At the MS2 level, β-tin elemental silicon (remark: doubtful: it relaxed to a cell whose proportions differ from the given one's by over 8%) shows a cell volume per atom of 15 A^3/atom. In the lab, Si (Fd-3m) shows a volume of 20.02 Å³/atom (diffraction).
At the PBE level, NaVS2 [C2/m] (+4.5% biaxial strain parallel to (001)) (remark: doubtful) shows a D(E) averaged from about 0.4 eV below to about 0.4 eV above E_F of 0.746 states/eV per atom.
According to PET-OMAD-S (machine-learned potential), Al4PAsSb2 [Cm] has a bulk elastic modulus of 61 GPa.
At the LDA level, KH3F4 [R-3c] (ε = +4.5% along [1-100], all other strain components zero) (remark: doubtful: it relaxed to a cell whose proportions differ from the given one's by over 8%) shows a calculated band gap of 7.3 eV.